DFT results

When the (100) surface of CuNbO3 (space group C2/m) (7.6 Å film) is calculated with HSE06, the computed smallest direct gap is 2.701 eV. When bulk CuNbO3 (Pc) is measured, the band gap is 1.57 eV (powder, diffuse reflectance).

When Rb2Pd3Se4 (space group Fddd) is calculated with GGA-PBE, the computed smallest direct gap is 1.007 eV.

When the GeSiN2O(100) surface (space group P21) (film 19.2 angstroms in thickness) is calculated with HSE03, the computed smallest direct gap is 4.290 eV.

When the rock-salt lead sulfide(001) surface (space group Fm-3m) (film 5.9 angstroms in thickness) is calculated with GGA-PBEsol, the computed smallest direct gap is 1.511 eV. Experiment gives bulk PbS (rocksalt, Fm-3m) a smallest direct gap of 0.41 eV (300 K).